Computed values

Within WC, Bi substituting for W in a sheet of WTe2 (under -0.75% of biaxial strain in its plane, 25% Bi) is found to have a work function Φ of 4.30 eV.
CoIrGe2 in P21, #4 was studied in MACE-MPA-0 (machine-learned potential), where its volume per atom equals 13.9 A^3/atom.
Within r²SCAN, a (001)-oriented monoclinic nickel diphosphide surface (thickness t = 9.7 Å) is found to have a work function Φ of 5.13 eV.
Within HSE03, a (110)-oriented ZnMgO2 surface in P4/mmm, #123 (thickness t = 6.4 Å) is found to have a calculated smallest direct gap of 3.952 eV. In experiments on ZnMgO2 (alloy, P63mc), the band gap is 4.5 eV (film).